According to HSE, scandium barium tantalum oxide (ScBa2TaO6) (Amm2) has a calculated band gap of 2.81 eV. Measurements on ScBa2TaO6 (Fm-3m) find a band gap of 4.66 eV (powder, diffuse reflectance).
According to PET-OMAD-S (machine-learned potential), magnesium cadmium selenide (MgCd2Se3) (P3m1) has a formation energy of -0.78 eV per atom.
At the GGA-PBEsol level, Ba4AsBrCl4 (Cm) shows a volume of 35.7 Å³ per atom.
At the SevenNet-l3i5 (machine-learned potential) level, hafnium yttrium boride (HfYB4) (Pmmm) shows a shear modulus (Hill average) of 147.8 GPa, a Young's modulus (Hill average) of 359.0 GPa, a Poisson's ratio (Hill average) of 0.214, a longitudinal speed of sound in a polycrystal of 7.186 km/s, a transverse speed of sound in a polycrystal of 4.332 km/s and an elastic Debye temperature of 642.9 K.
At the SG4 level, the Sc-Zn-Al compound Sc2ZnAl (P4/mmm) (+2% equibiaxial strain in (110)) shows a volume of 19.1 Å³ per atom.
At the r²SCAN level, ordered CdS0.5Se0.5 (R3m) (-1.5% equibiaxial strain in (0001)) shows an energy relative to the unstrained cell of 3.895 meV/atom and a mean in-plane stress, positive in tension of -1.398 GPa.
At the PBEsol+U level, the Sr-Ca-Zn compound SrCa2Zn2 (Cmmm) shows a volume of 30.5 Å³ per atom.
At the HSE level, ordered Sc0.5Ga0.5N (Cm) (ε_[010] = +2%, uniaxial) shows a calculated band gap of 2.86 eV.